Calculated properties

formula & symmetry & theory & remark & result & experiment \\
\hline
inverse spinel cobalt orthotitanate & Imma, #74 & r2SCAN+U+rVV10 & - & largest atomic moment 2.57 μB; magnetisation 0.00 T; lead of parallel spins over the best other order -19 meV per magnetic atom & Co2TiO4 (alloy, Fd-3m): ordered moment = 2.11 μB (for Co, 1.6 K, neutron powder diffraction) \\
TiNi6Al & P4/mmm & r2SCAN & the magnetic order is undecided & net magnetic moment 0.07 μB/atom & - \\
Sr4Be3Si3F2 & R3m & r2SCAN & - & volume 20.3 Å³/atom & - \\
cadmium zirconium tin oxide (Cd$_2$ZrSnO$_6$) & R3, #146 & r2SCAN & - & net magnetic moment 0.00 μB/atom & - \\
CsSnBr$_2$F & Cm, #8 & HSE06 & - & calculated least direct gap 2.26 eV; density 4.01 g/cm³; energy above competing phases 28 meV/atom & - \\
cristobalite-type BPO4 & I-4 & evGW0 & - & calculated band gap 11.64 eV & - \\
Na2HfSe3 & C2/m & HSE06 & - & calculated band gap 2.37 eV & - \\
SrAs$_2$O$_6$ & P6$_3$/mcm, #193 & r2SCAN & - & formation energy -1.93 eV/atom & - \\
strontium platinum germanide (Sr$_2$PtGe) & Cmcm, #63 & PBE & - & formation energy -0.68 eV/atom & - \\
intermetallic Li$_6$Pt$_3$Sn & R3m, #160 & r2SCAN & - & net magnetic moment 0.00 μB/atom & - \\
RbNa3Pt2C4 & P21/m & r2SCAN & - & density 4.92 g/cm³; energy above competing phases 30 meV/atom; cohesive energy 4.71 eV/atom & - \\
PCl$_2$F & Pnma, #62 & r2SCAN+D4 & - & calculated least direct gap 4.47 eV & - \\
thallium niobium selenide (TlNbSe$_3$) & Cmc2$_1$, #36 & r2SCAN & - & density 6.39 g/cm³; energy above competing phases 54 meV/atom; cohesive energy 3.95 eV/atom; states at Fermi level 0.08 per eV per atom & - \\
calcium aluminum thorium oxide (CaAl$_2$ThO$_6$) & Pmn2$_1$, #31 & HSE06 & - & energy above competing phases 41 meV/atom & - \\
iron nickel silicide (FeNiSi) & P6$_3$/mmc, #194 & r2SCAN & - & largest atomic moment 2.54 μB; magnetisation 0.00 T; size of the spin polarisation at Fermi level 0.0 %; lead of parallel spins over the best other order -41 meV per magnetic atom & - \\
ZrSi2S6 & C222 & optB86b-vdW & - & calculated band gap 1.86 eV & - \\